ReW3S8 in P-6m2, hexagonal was studied in optB86b-vdW, where its density of states within about 0.4 eV of the Fermi level equals 0.248 states/eV per atom.
Within PBE+D3(BJ), ordered W0.5Mo0.5S2 in P-6m2, hexagonal ((0001)-plane biaxial strain: -1.5%) is found to have a hole mass (harmonic mean over directions) of 0.741 m_e, an energy relative to the unstrained cell of 7.660 meV/atom and a mean in-plane stress, positive in tension of -4.651 GPa.
MgZn4S5 in R3m was studied in GGA-PBE, where its lowest optical phonon at the zone centre (negative if imaginary) equals 43.87 cm⁻¹, its mean electronic relative permittivity equals 5.511, its long-wavelength refractive index (mean over directions) equals 2.348 and its birefringence (extraordinary less ordinary index) equals -0.019.
cubic HfO2 in Fm-3m, cubic was studied in AM05+SOC, where its volume equals 10.5 Å³/atom. Measurements on HfO2 (Fm-3m) find a volume of 11.15 Å³/atom (diffraction).
Within AM05, ordered Zr0.5Ti0.5Ge in Amm2, orthorhombic (+0.75% [100] uniaxial strain) is found to have a density of states within about 0.2 eV of the Fermi level of 0.482 states/eV per atom.
Within r²SCAN, VTa3O10 in Pm, monoclinic ((001)-plane biaxial strain: +3%) is found to have a volume of 13.9 Å³/atom.
Within MACE-MPA-0 (machine-learned potential), zinc-blende AlP in F-43m is found to have a Vickers hardness (empirical estimate) of 6.701 GPa, a longitudinal speed of sound in a polycrystal of 8.163 km/s, a transverse speed of sound in a polycrystal of 4.367 km/s and an elastic Debye temperature of 529.0 K. Experimentally, AlP (F-43m) has a Vickers hardness of 9.4 GPa (zincblende) and a Debye temperature of 687 K (300 K).
CuAu-ordered GaSb0.5As0.5 in P-4m2, tetragonal ((100)-plane biaxial strain: -1.6%) was studied in GGA-PBEsol, where its lattice constant c equals 5.807 Å, its density equals 5.538 g/cm³, its mean distance to the nearest neighbour equals 2.509 Å, its shortest distance from As to its first shell of neighbours equals 2.475 Å, its longest distance from As to its first shell of neighbours equals 2.495 Å and its strain normal to the (100) plane equals 1.064 %.
ordered Mg0.5Zn0.5O in Cm, monoclinic was studied in r²SCAN (remark: doubtful: it includes the strain energy of another functional's geometry), where its formation energy equals -2.24 eV/atom.
AlB3N2As2 in Cm was studied in r²SCAN, where its computed band gap equals 0.37 eV.
SiSn in I-4m2 was studied in MACE-MPA-0 (machine-learned potential), where its volume equals 21.7 Å³/atom.
Within BLYP, ordered Mg0.5Zn0.5WO3 in R3, rhombohedral is found to have a density of states within about 0.2 eV of the Fermi level of 0.590 states/eV per atom.